First-principles data

Compound  Symmetry  Functional  Result  measured
perovskite TiFeO3  -  r²SCANh  volume per atom 9.8 Å3/atom  TiFeO3 (R-3): volume 10.53 Å³/atom (diffraction)
K5Th2F13  Amm2  r²SCAN  net spin moment 0.00 Bohr magnetons per atom  -
LiAlAsO4F  #2  r²SCAN  volumetric mass density 3.82 g/cm^3; signed distance to the hull of all other phases (positive above) -30 meV atom⁻¹; cohesive energy per atom 5.00 eV/atom  -
LaNi2As2  I4/mmm  r²SCAN  ΔEf -0.90 eV/atom  -
ZnIr2Ru  #63  GGA-PBE  net spin moment 0.25 Bohr magnetons per atom  -
Ca5Sb2Te3Cl10  P-3m1  HSE  calculated band-gap energy 1.13 eV  -
Bi2ScS4Br  C2/m  vdW-DF-cx  volume per atom 23.2 Å3/atom  -
CoYSi2  #63  r²SCAN  net spin moment 0.00 Bohr magnetons per atom  -